Computed values

Calculations on La3CuGe3 (space group Imm2, orthorhombic) (-2% biaxial strain in the (001) plane) with r²SCAN yield a N(E) within ~0.2 eV of EF of 0.747 states/eV per atom, an E_strained − E_unstrained of 8.815 meV per atom and an average of the two in-plane principal stresses (tension taken as positive) of -2.939 GPa.

With LDA, we obtain for NaSr2AcTeSe3 (space group Pm, monoclinic) a V/N of 30.1 Å3/atom.

With PBEsol, we obtain for Nb3AuN (space group Pm-3m, cubic) a free-carrier plasma energy averaged over all directions of 4.700 eV, a direction-averaged ρλ of 8.419 10⁻¹⁶ Ω m², a ν_VRH of 0.320, an isotropic aggregate VP of 5.819 km/s, a shear sound speed (polycrystalline) of 2.995 km/s and a Debye temperature from elastic constants of 405.4 K.

With PBEsol, we obtain for Ca5SeS3Te (space group Cm) a total (electronic + ionic) dielectric constant of 13.4.

Calculations on FeB2 (space group P6/mmm, hexagonal) with PBEsol yield a theoretical density of 6.079 g/cc, a nearest-neighbor distance averaged over all atoms of 1.900 Å, an a of 3.034 Å, a cell parameter along the c axis of 2.655 Å and an average Fe-site bond length (12 nearest neighbors) of 2.198 Å. When it is measured, a = 3.045, c = 3.035 Å (diffraction).

With HSE06, we obtain for CaCu2Zn2B (space group P4/mmm, tetragonal) a ΔHf of 0.00 eV atom⁻¹.

With SCAN, we obtain for Ru2O3 (space group C2/c, monoclinic) (on the lattice of Nb2O3) a N(E) within ~0.2 eV of EF of 0.507 states/eV per atom.

Calculations on In2AlGaSe6 (space group P1, triclinic) (at 2 GPa) with r²SCAN (remark: without LO-TO splitting) yield a maximum zone-center phonon frequency (no LO-TO splitting) of 413 cm⁻¹.

With HSE06, we obtain for Hf4NiAl (space group I422, tetragonal) a lowest Γ-point phonon frequency excluding acoustic modes (imaginary reported as negative) of 27.49 cm⁻¹.

With RS-DDH, we obtain for Sr3PtO4 (space group I4/mmm, tetragonal) (on the lattice of Ba3PtO4) a calculated Eg (direct) of 4.040 eV.

With r²SCAN, we obtain for 2H-SiC (+0.8% biaxial strain in the (11-20) plane) an E_strained − E_unstrained of 2.367 meV per atom and an average of the two in-plane principal stresses (tension taken as positive) of 4.536 GPa.

With r²SCAN, we obtain for YScNb2O8 (space group P2, monoclinic) (remark: doubtful: the cell and its end members may not have kept one structure) a mixing energy relative to ScNbO4 and YNbO4 in the P2/c structure of 26.43 meV per atom.